{"formula": "Ga2AlNP2", "sg": "I-4m2", "case": "under biaxial strain of -1.2% in the (001) plane", "xc": "HSE", "calculated minimum direct energy gap [eV]": 1.409}
{"formula": "Ta3Fe3Ni3Al2Ga", "sg": "Imm2", "xc": "PBEsol+DMFT", "largest long-lived d-shell local moment in the paramagnetic state [μ_B]": 0.762, "largest instantaneous d-shell moment m_inst [μ_B]": 1.811, "m*/m_band": 1.773}
{"formula": "Ir-Ga compound IrGa2", "sg": "Fm-3m", "xc": "N12", "remark": "without LO-TO splitting", "highest optical phonon frequency at Γ [cm⁻¹]": 202}
{"formula": "CdMg3TeSSe2", "sg": "Amm2", "xc": "r²SCAN", "volume per atom [Å³/atom]": 27.6}
{"formula": "MgCr2SnO6 (magnesium chromium tin oxide)", "sg": "R3", "xc": "MACE-MPA-0 (machine-learned potential)", "remark": "without LO-TO splitting", "highest optical phonon frequency at Γ [cm⁻¹]": 673}
{"formula": "Rb3NaI8", "sg": "Cm", "xc": "HSE", "remark": "doubtful: it includes the strain energy of another functional's geometry", "formation energy per atom [eV atom⁻¹]": -1.12}
{"formula": "cubic manganese hexafluorozirconate", "case": "+1% biaxial strain parallel to (001), zero out-of-plane strain", "xc": "PBE0", "net spin moment [μB/atom]": 0.62}
{"formula": "GaSc2BP4", "sg": "Pm", "xc": "MGGAC", "electronic DOS in a window of about ±0.2 eV centered on the Fermi energy [states/eV per atom]": 0.138}
{"formula": "Mg-Zn-Ga compound Mg4ZnGa", "sg": "P4/mmm", "xc": "HSE12+SOC", "calculated band gap Eg [eV]": 0.00}
{"formula": "ZrTi2Co6Ge3", "sg": "Immm", "xc": "r²SCAN", "average distance between Zr and its 8 nearest neighbours [Å]": 2.603}
{"formula": "AuAgCu", "sg": "I4mm", "xc": "r²SCAN", "electronic DOS in a window of about ±0.2 eV centered on the Fermi energy [states/eV per atom]": 0.273, "average band velocity magnitude at EF [10⁵ m/s]": 11.25, "direction-averaged Drude plasma frequency [eV]": 8.477, "basal-plane Drude plasma energy ħω_p [eV]": 8.655, "bare c-axis plasma frequency ωp,c [eV]": 8.109, "orientation-averaged ρλ product [10⁻¹⁶ Ω m²]": 8.693}
{"formula": "SrCu2SiS3Se", "sg": "P1", "xc": "GGA-PBEsol", "incompressibility [GPa]": 44}
{"formula": "cubic spinel cadmium indate", "xc": "GGA-PBEsol", "minimum optical phonon frequency ω_min at the Γ point (imaginary modes negative) [cm⁻¹]": 82.32}
{"formula": "Hf3PbO8 (hafnium lead oxide)", "sg": "Immm", "case": "under biaxial strain of -1% in the (001) plane", "xc": "r²SCAN", "remark": "without LO-TO splitting", "highest optical phonon frequency at Γ [cm⁻¹]": 789}
{"formula": "Ti-Cu-Al compound Ti2CuAl3", "sg": "R-3m", "xc": "r²SCAN", "lattice parameter a [Å]": 5.151, "cell length c [Å]": 11.85, "crystallographic density Dx [g/cm3]": 4.396, "mean nearest-neighbour distance [Å]": 2.605, "shortest Al–X distance (X in the first shell) [Å]": 2.472, "d_max from Al to its first coordination shell [Å]": 2.576}
{"formula": "LaZnSi (lanthanum zinc silicide)", "sg": "I41md", "xc": "r²SCAN", "electronic DOS in a window of about ±0.2 eV centered on the Fermi energy [states/eV per atom]": 0.659, "direction-averaged Drude plasma frequency [eV]": 3.105, "basal-plane Drude plasma energy ħω_p [eV]": 3.193, "bare c-axis plasma frequency ωp,c [eV]": 2.921, "orientation-averaged ρλ product [10⁻¹⁶ Ω m²]": 18.74, "in-plane ρλ product [10⁻¹⁶ Ω m²]": 17.58}
{"formula": "KCuH2", "sg": "C2/m", "case": "+2% uniaxial strain along [001]", "xc": "r²SCAN", "remark": "without LO-TO splitting", "highest optical phonon frequency at Γ [cm⁻¹]": 1384}
{"formula": "ZnGaSnSb3 (zinc gallium tin antimonide)", "sg": "Imm2", "xc": "GGA-PBEsol", "remark": "doubtful", "electronic DOS in a window of about ±0.4 eV centered on the Fermi energy [states/eV per atom]": 0.107}
{"formula": "Na2CdSe2 (sodium cadmium selenide)", "sg": "P3m1", "xc": "GGA-PBEsol", "minimum optical phonon frequency ω_min at the Γ point (imaginary modes negative) [cm⁻¹]": 69.12, "average lattice thermal conductivity at room temperature [W/mK]": 1.281, "lattice contribution to the thermal conductivity normal to the c axis at room temperature [W/mK]": 1.486, "c-axis lattice thermal conductivity at room temperature [W/mK]": 0.871, "average κL at room temperature (isotopically pure) [W/mK]": 1.288}
{"formula": "B2 W0.5Mo0.5", "xc": "r²SCAN", "electron-phonon coupling constant λ": 0.341, "electronic mean free path ℓ at room temperature [nm]": 14.08}
{"formula": "D03 Fe3Ga", "sg": "Fm-3m", "measured": "a = 5.812 Å", "xc": "r²SCAN", "lattice parameter a [Å]": 5.794, "crystallographic density Dx [g/cm3]": 8.102, "mean nearest-neighbour distance [Å]": 2.509, "shortest Fe–X distance (X in the first shell) [Å]": 2.509, "d_max from Fe to its first coordination shell [Å]": 2.509}
{"formula": "moissanite-6H (silicon carbide)", "case": "under biaxial strain of +2% in the (11-20) plane", "measured": "unstrained SiC (6-layer polytype, P63mc): volume = 10.36 Å³/atom (diffraction)", "xc": "GFN1-xTB (tight binding)", "volume per atom [Å³/atom]": 11.6}
{"formula": "ZrCu5Sb (zirconium copper antimonide)", "sg": "P4/mmm", "xc": "AM05", "formation energy per atom [eV atom⁻¹]": 0.15}
{"formula": "AgCu", "sg": "Pmma", "xc": "HSEsol+SOC", "calculated band gap Eg [eV]": 0.00}